1. SrCa3S4 (P4/mmm), +0.75% uniaxial strain along [110]: r2SCAN+D3(BJ) (remark: without LO-TO splitting) highest Γ-point phonon frequency 297 cm⁻¹
2. Ti₃Nb₃Au₂ (R32, #155): WC mean density of states in a window of roughly ±0.2 eV centred on EF 0.671 states/eV per atom
3. WAu₅ (Cmmm, #65): EAM (force field) (remark: doubtful: it relaxed to a cell whose proportions differ from the given one's by over 8%; without LO-TO splitting) highest Γ-point phonon frequency 127 cm⁻¹
4. Hf₄S₇Te (Pm, #6): rVV10 (remark: without LO-TO splitting) highest Γ-point phonon frequency 318 cm⁻¹
5. In5AlAs2Sb4 (P3m1): MACE-MPA-0 (machine-learned potential) formation energy from the elements -0.1 eV/atom
6. SnPb2SSeTe (Amm2): r2SCAN+SOC formation energy from the elements -0.4 eV/atom
7. In₂Ga₂S₅Se (C2, #5), -3% strain applied along the [100] axis: HSE06 (remark: without LO-TO splitting) highest Γ-point phonon frequency 364 cm⁻¹
8. LuSeF (Cmcm): HSE06 (remark: doubtful: it includes the strain energy of another functional's geometry) formation energy from the elements -3.0 eV/atom
9. Li₄Sr₃SnGeN₆ (Cm, #8): LDA V/N 13 Å3/atom
10. SrCaZnTeO₆ (Cm, #8): HSEsol+SOC calculated energy band gap 4.0 eV
11. BaO (P6₃mc, #186): LDA mean electronic dielectric constant ε∞ 3.951, direction-averaged n(0) 1.988, optical anisotropy Δn (ne − no) 0.051 [expt.: BaO (Fm-3m): electronic permittivity 3.83, refractive index 1.98 (at 589 nm, made by fusion)]
12. CsNaCrCl₆ (P312, #149): HSE06 (remark: doubtful: the run may have ended in a false, metastable or unconverged electronic or spin state; without LO-TO splitting) highest Γ-point phonon frequency 378 cm⁻¹
13. Pd (Fm3̄m, #225), -0.8% strain applied along the [111] axis: GFN1-xTB (tight binding) E_strained − E_unstrained 0.104 meV per atom, uniaxial normal stress (compression negative) -0.482 GPa
14. BaN₆ (Fddd, #70): r2SCAN low-frequency dielectric constant 6 [expt.: BaN6 (P21/m): static permittivity 7.7]
15. scheelite-type ScVO₄, -2% equibiaxial strain in (110): r2SCAN low-frequency dielectric constant 23
16. GaSb₂BAs₄ (P3m1, #156): HSE06 V/N 25 Å3/atom